formula	symmetry	system	experiment	method	result
Sb2RuFeO6	#12	P = 10 GPa	-	DFT-PBE	a-axis length 5.772 angstrom; cell length b 5.281 angstrom; unit-cell edge length c 7.621 angstrom; mass density 7.104 g/cm³; ⟨dNN⟩ 1.948 angstrom; shortest bond length from Fe to its first coordination sphere 1.871 angstrom
C14 ScFe2	-	moments aligned ferromagnetically	ScFe2 (P63/mmc): a = 4.974, c = 8.135 Å (300 K, powder XRD)	DFT-PBEsol	a-axis length 4.823 angstrom; unit-cell edge length c 7.921 angstrom; mass density 6.520 g/cm³; ⟨dNN⟩ 2.543 angstrom
TaCr5N6	#187	-	-	DFT-PBE	a-axis length 2.746 angstrom; unit-cell edge length c 15.85 angstrom; mass density 8.423 g/cm³; ⟨dNN⟩ 2.050 angstrom; shortest bond length from Ta to its first coordination sphere 2.184 angstrom; largest Ta–ligand distance in the first coordination shell 2.184 angstrom
Li3ZnSn	#160	uniaxial [0001] strain of +1.2%	-	DFT-PBE	a-axis length 4.556 angstrom; unit-cell edge length c 14.37 angstrom; mass density 3.951 g/cm³; ⟨dNN⟩ 2.766 angstrom; shortest bond length from Zn to its first coordination sphere 2.738 angstrom; largest Zn–ligand distance in the first coordination shell 3.313 angstrom
ZrW3TiC5	#160	under biaxial strain of -1.2% in the (0001) plane	-	DFT-PBEsol	a-axis length 3.077 angstrom; unit-cell edge length c 38.46 angstrom; mass density 11.86 g/cm³; ⟨dNN⟩ 2.168 angstrom; shortest bond length from Zr to its first coordination sphere 2.264 angstrom; largest Zr–ligand distance in the first coordination shell 2.295 angstrom
SrCaZr2O6	I-42m	+1% uniaxial strain along [001]	-	DFT-PBEsol	a-axis length 5.661 angstrom; unit-cell edge length c 8.370 angstrom; mass density 5.028 g/cm³; ⟨dNN⟩ 2.176 angstrom; shortest bond length from O to its first coordination sphere 2.083 angstrom; largest O–ligand distance in the first coordination shell 2.093 angstrom
Al3B5N8	#156	-	-	r²SCAN+D3(BJ)	a-axis length 2.624 angstrom; unit-cell edge length c 27.13 angstrom; mass density 2.536 g/cm³; ⟨dNN⟩ 1.623 angstrom
TaSi3C2Ge2	#35	P = 5 GPa	-	DFT-r2SCAN	a-axis length 6.618 angstrom; cell length b 7.457 angstrom; unit-cell edge length c 4.739 angstrom; mass density 6.170 g/cm³; ⟨dNN⟩ 2.031 angstrom
cubic SrSnO3	Pm-3m	at 4 GPa	SrSnO3 (orthorhombic, Pnma) at ambient pressure: density = 6.56 g/cm³ (powder, X-ray density)	DFT-r2SCAN	a-axis length 4.036 angstrom; mass density 6.423 g/cm³; ⟨dNN⟩ 2.185 angstrom; shortest bond length from Sn to its first coordination sphere 2.018 angstrom; largest Sn–ligand distance in the first coordination shell 2.018 angstrom; relative volume variation -2.246 %
CoNiSi4	C2/m	-1.5% uniaxial strain along [001]	-	DFT-PBE	a-axis length 12.71 angstrom; cell length b 3.832 angstrom; unit-cell edge length c 6.511 angstrom; mass density 4.899 g/cm³; ⟨dNN⟩ 2.312 angstrom; shortest bond length from Si to its first coordination sphere 2.292 angstrom
SnSi11	P3m1	-0.75% biaxial strain in the (0001) plane	-	DFT-r2SCAN	a-axis length 3.861 angstrom; unit-cell edge length c 19.42 angstrom; mass density 2.832 g/cm³; ⟨dNN⟩ 2.369 angstrom; shortest bond length from Si to its first coordination sphere 2.343 angstrom; largest Si–ligand distance in the first coordination shell 2.589 angstrom
In2Ga3AlN6	#8	under biaxial strain of -0.75% in the (100) plane	-	DFT-PBEsol	a-axis length 17.20 angstrom; cell length b 3.252 angstrom; unit-cell edge length c 5.630 angstrom; mass density 6.137 g/cm³; ⟨dNN⟩ 1.946 angstrom; shortest bond length from In to its first coordination sphere 2.080 angstrom
SnZnO2	#99	-	-	PBE+D3(BJ)	a-axis length 3.884 angstrom; unit-cell edge length c 4.441 angstrom; mass density 5.357 g/cm³; ⟨dNN⟩ 2.073 angstrom
Co3NiCu4	#5	under biaxial strain of +1% in the (100) plane	-	DFT-PBEsol	a-axis length 4.978 angstrom; cell length b 9.995 angstrom; unit-cell edge length c 4.352 angstrom; mass density 9.248 g/cm³; ⟨dNN⟩ 2.469 angstrom; shortest bond length from Ni to its first coordination sphere 2.460 angstrom
V6GaGe	#200	-	-	DFT-PBEsol	a-axis length 4.730 angstrom; mass density 7.030 g/cm³; ⟨dNN⟩ 2.414 angstrom; shortest bond length from Ga to its first coordination sphere 2.650 angstrom; largest Ga–ligand distance in the first coordination shell 2.650 angstrom
Ba2YCu3O8	P4/mmm	at 8 GPa	-	DFT-r2SCAN	a-axis length 3.835 angstrom; unit-cell edge length c 11.15 angstrom; mass density 6.906 g/cm³; ⟨dNN⟩ 2.074 angstrom; shortest bond length from Y to its first coordination sphere 2.361 angstrom; largest Y–ligand distance in the first coordination shell 2.361 angstrom